{"formula": "SnSi5C6", "sg": "Cm, monoclinic", "case": "uniaxial [001] strain of -0.75%", "xc": "PBE", "volume [Å³ per atom]": 11}
{"formula": "Cs2AuInBr6", "sg": "P4/mmm", "xc": "SevenNet-l3i5 (machine-learned potential)", "formation energy [eV per atom]": -1.2}
{"formula": "In3GaSe2S2", "sg": "P3m1, trigonal", "case": "(0001) biaxial strain, ε = +1.5%", "xc": "LDA", "volume [Å³ per atom]": 26}
{"formula": "rock-salt CaO", "sg": "Fm-3m", "case": "+2% biaxial strain in the (001) plane", "xc": "r2SCAN+D3(BJ)-ATM", "static dielectric constant": 16, "experiment": "unstrained CaO (Fm-3m): static permittivity 11.8 (283 K, dielectric measurement at 2 MHz)"}
{"formula": "TiSi3O8", "sg": "C2/m, monoclinic", "xc": "PBE0", "computed band gap [eV]": 4.3}
{"formula": "Sn2HfZrO6", "sg": "P4mm, tetragonal", "xc": "r2SCAN", "hole mass (harmonic mean over directions) [m_e]": 0.543}
{"formula": "NbMoN2", "sg": "P6_3/mmc, hexagonal", "case": "(0001) biaxial strain, ε = -1.5%", "xc": "PET-OMAD-S (machine-learned potential)", "energy relative to the unstrained cell [meV/atom]": 9.391, "mean in-plane stress, positive in tension [GPa]": -10.22}
{"formula": "PtNiGeSi", "sg": "Pm, monoclinic", "xc": "PBEsol", "lattice constant a [Å]": 5.486, "lattice constant b [Å]": 3.475, "lattice constant c [Å]": 5.882, "density [g/cm³]": 10.50, "mean distance to the nearest neighbour [Å]": 2.357, "β of the conventional cell [°]": 90.41}
{"formula": "W3Ag", "sg": "P2/m, monoclinic", "case": "(001) biaxial strain, ε = +0.5%", "xc": "EAM (force field)", "volume [Å³ per atom]": 17}
{"formula": "Ba2Sr2MoRuO8", "sg": "Amm2, orthorhombic", "case": "biaxially strained by +2% in the (001) plane, cell otherwise fixed", "xc": "PBE", "mean distance to the nearest neighbour [Å]": 2.190, "shortest distance from Mo to its first shell of neighbours [Å]": 1.960, "longest distance from Mo to its first shell of neighbours [Å]": 2.053}
{"formula": "AlBN2", "sg": "Pmma", "xc": "rev-vdW-DF2", "lattice constant a [Å]": 6.759, "lattice constant b [Å]": 2.755, "lattice constant c [Å]": 5.013, "density [g/cm³]": 2.341, "mean distance to the nearest neighbour [Å]": 1.542, "shortest distance from N to its first shell of neighbours [Å]": 1.436}
{"formula": "Pb3ZrTi2O9", "sg": "Pm", "case": "-0.8% uniaxial strain along [001]", "xc": "PBEsol", "energy relative to the unstrained cell [meV/atom]": 0.445, "uniaxial stress, positive in tension [GPa]": -1.335}